DFT results

Compound & Space group & Case & Method & Result & measured \\
\hline
ordered Si$_{0.375}$Ge$_{0.625}$ & No. 8 & ε$_{biax}$ = +0.5% in the (001) plane & r²SCAN & energy relative to the unstrained cell 0.506 meV/atom; mean in-plane stress, positive in tension 0.867 GPa & - \\
PbSiGe2 & P-4m2 & - & MACE-MPA-0 (machine-learned potential) & volume 26.2 Å³/atom & - \\
hexagonal ZnIn$_{2}$S$_{4}$ & No. 186 & - & PBE+D3(BJ) & volume 22.7 Å³/atom & volume 22.63 Å³/atom (diffraction) \\
NbPt2Ti3 & Pmc21 & - & LDA & density 11.12 g/cm³; mean distance to the nearest neighbour 2.640 Å; lattice constant a 4.422 Å; lattice constant b 8.272 Å; lattice constant c 5.118 Å; mean distance from the Ti site to its first shell of neighbours 2.739 Å & - \\